Calculated properties

Compound & Symmetry & Method & Cell volume per atom [Å³/atom] & observed \\
\hline
face-centered cubic titanium & - & spline MEAM (force field) & 17.8 & Ti (P63/mmc): volume = 17.66 Å³/atom (diffraction) \\
SbSI (antimony sulfoiodide) & Pnma & PBE+D3 & 31.4 & volume = 29.49 Å³/atom (diffraction) \\
rock-salt indium nitride & - & r2SCAN+rVV10 & 12.6 & InN (P63mc): volume = 15.39 Å³/atom (diffraction) \\
Sb2SeTe2 & R3m & r2SCAN+D3(BJ) & 30.6 & Sb2SeTe2 (R-3m): volume = 30.32 Å³/atom (302 K, diffraction) \\
ordered Si0.75Ge0.25 & P-4m2 & DFT-PBE & 21.2 & - \\
NbSe2 (niobium diselenide) & P63/mmc & PBE+D3(BJ) & 21.3 & volume = 21.44 Å³/atom (diffraction) \\
L12 LaPb3 & Pm-3m & DFT-PBEsol & 29.1 & volume = 30.16 Å³/atom (diffraction) \\
Pb2HfTiO6 & P4mm & SevenNet-l3i5 (machine-learned potential) & 13.9 & - \\
Ru2CuAg & P2/m & PET-OMAD-S (machine-learned potential) & 13.7 & - \\
ReSTe & F-43m & PET-OMAD-S (machine-learned potential) & 21.1 & volume = 21.19 Å³/atom (diffraction) \\
fluorite CdF2 & Fm-3m & PET-OMAD-S (machine-learned potential) & 13.1 & volume = 13.03 Å³/atom (diffraction) \\
TiMoN & I41md & DFT-PBEsol & 11.8 & - \\